formula & space group & case & method & remark & result & expt. \\
\hline
M-YNbO$_4$ & - & +1.12% shear strain between [100] and [010] & DFT-HSE06 & - & calculated band gap 5.28 eV & YNbO4 (C2/c): optical gap 4.4 eV (at an unstated temperature, from Tauc plots of transmittance, on a single crystal) \\
MnMoAs$_2$ & Pmn2$_1$ & spins parallel & DFT-PBEsol & - & largest spin moment on one atom 2.618 μB; density of states within about 0.4 eV of the Fermi level 0.533 states/eV per atom; spin polarisation near the Fermi level -7.46 % & - \\
Sc$_3$CoGa$_3$Ge$_2$ & P$\bar{6}$2m & - & MACE-MPA-0 (machine-learned potential) & - & lowest optical phonon at the zone centre (negative if imaginary) 104.5 cm⁻¹ & - \\
chalcopyrite AgGaS$_2$ & - & - & DFT-HSE06 & - & volume 21.7 Å³ per atom & volume 21.15 Å³/atom (diffraction) \\
Pd$_5$NiGe$_4$ & Pm & -0.75% uniaxial strain along [100] & MACE-MPA-0 (machine-learned potential) & - & energy relative to the unstrained cell 0.068 meV/atom; uniaxial stress, positive in tension -0.176 GPa & - \\
RuPt4Ni3 & I4/mmm & - & MACE-MPA-0 (machine-learned potential) & - & formation energy -0.04 eV per atom & - \\
SrZrO$_3$ & Pnma & -1.2% uniaxial strain along [100] & CAM-B3LYP & - & calculated band gap 8.53 eV & - \\
SiH$_4$ & I$\bar{4}$3m & - & rVV10 & doubtful: two programs disagree under rVV10 & volume 12.7 Å³ per atom & - \\
MgBe$_3$S$_3$Se & Pmm2 & - & DFT-r2SCAN & - & transverse speed of sound in a polycrystal 4.038 km/s; elastic Debye temperature 520.1 K & - \\
YPdAl5 & P4/mmm & +1% uniaxial strain along [100], other dimensions held & r²SCAN+D3(BJ)-ATM & - & density of states within about 0.2 eV of the Fermi level 0.286 states/eV per atom; energy relative to the unstrained cell 1.162 meV/atom; uniaxial stress, positive in tension 2.049 GPa & - \\
Cu$_3$Se$_2$ & R32 & at 4 GPa & r²SCAN+SOC & - & calculated band gap 0.00 eV & - \\
C3BrN & P21/m & at 8 GPa & PET-MAD-S 1.6+D3(BJ) (machine-learned potential) & - & volume 13.5 Å³ per atom & - \\
Au2ZnSiSe4 & Pmn21 & -2% uniaxial strain along [001] & DFT-r2SCAN & doubtful & hole mass (harmonic mean over directions) 0.641 m_e & - \\
ordered Zr$_{0.5}$Ti$_{0.5}$Te$_2$ & P2/m & +1% uniaxial strain along [001] & rev-vdW-DF2 & - & density of states within about 0.2 eV of the Fermi level 0.369 states/eV per atom; energy relative to the unstrained cell 0.600 meV/atom; uniaxial stress, positive in tension 0.721 GPa & - \\
ZrPo & P6$_3$/mmc & - & DFT-r2SCAN & - & elastic constant C44 67.40 GPa; Poisson's ratio (Hill average) 0.246; longitudinal speed of sound in a polycrystal 3.969 km/s; transverse speed of sound in a polycrystal 2.304 km/s; elastic Debye temperature 255.2 K & - \\
BaCrSe$_3$ & Pm$\bar{3}$m & - & DFT-r2SCAN & not the ground state & lowest optical phonon at the zone centre (negative if imaginary) -100.4 cm⁻¹ & - \\
TcPdO$_4$ & P2$_1$/c & -1.5% biaxial strain in the (001) plane & PBEsol+DMFT & - & largest lasting moment of a d shell in the paramagnet 0.588 μB; largest instantaneous moment of a d shell 1.801 μB; mass enhancement of the quasiparticles 1.538 & - \\
CuAs$_2$O$_6$ & P$\bar{1}$ & - & DFT-r2SCAN & doubtful & hole mass (harmonic mean over directions) 2.836 m_e & - \\
Ba$_6$MgAu & I4/mmm & - & MS-B86bl & - & calculated band gap 0.00 eV & - \\
HfGeTe$_4$ & Cmc2$_1$ & at 1.5 GPa & vdW-DF3-opt2 & - & volume 27.9 Å³ per atom & HfGeTe4 (Cmc21) at ambient pressure: volume 29.03 Å³/atom (290 K, diffraction) \\
CdNi$_5$ & P$\bar{6}$2m & - & PBEsol+SOC & - & magnetic moment 0.35 μB per atom & - \\
HfSnS$_2$Se$_2$ & P$\bar{3}$m1 & - & vdW-DF-cx & doubtful: the gap is so narrow that the bands may be inverted & electron effective mass 0.39 electron masses & - \\
K2Li4LuScSb4 & C2/m & - & DFT-HSE06 & - & calculated band gap 0.99 eV & - \\
RbKNaCuF6 & F-43m & - & DFT (LDA) & - & largest spin moment on one atom 1.072 μB & - \\
ordered In$_{0.25}$Ga$_{0.5}$Al$_{0.25}$P & P$\bar{4}$2m & - & GFN1-xTB (tight binding) & - & volume 22.8 Å³ per atom & - \\
ordered GaSe$_{0.5}$S$_{0.5}$ & R3m & - & PET-OMat-S+D3(BJ) (machine-learned potential) & - & volume 23.0 Å³ per atom & - \\
AuCu2GaTe4 & Amm2 & - & DFT-PBEsol & - & density of states within about 0.4 eV of the Fermi level 0.423 states/eV per atom & - \\
ordered Zr$_{0.5}$Ti$_{0.5}$NiSi & R3m & on the lattice of ZrTiPt2Si2 & SevenNet-0+D3(BJ) (machine-learned potential) & - & elastic constant C44 37.08 GPa; Poisson's ratio (Hill average) 0.310; longitudinal speed of sound in a polycrystal 4.970 km/s; transverse speed of sound in a polycrystal 2.608 km/s; elastic Debye temperature 333.4 K & - \\
ordered Hf$_{0.75}$Zr$_{0.25}$O$_2$ & P$\bar{4}$m2 & - & SevenNet-l3i5 (machine-learned potential) & - & volume 11.4 Å³ per atom & - \\
Zr$_4$Ni$_5$Pt$_3$Sn$_4$ & P$\bar{4}$3m & - & DFT-PBEsol & - & lowest optical phonon at the zone centre (negative if imaginary) -60.86 cm⁻¹ & - \\
ordered Mg$_3$PdAl$_{0.5}$Ga$_{0.5}$ & Pmm2 & +1% uniaxial strain along [010], other dimensions held & DFT-HSE06 & doubtful & energy relative to the unstrained cell 0.525 meV/atom & - \\
Cd$_5$Zn$_2$Se$_7$ & R3m & - & AM05 & - & hole mass (harmonic mean over directions) 0.220 m_e & - \\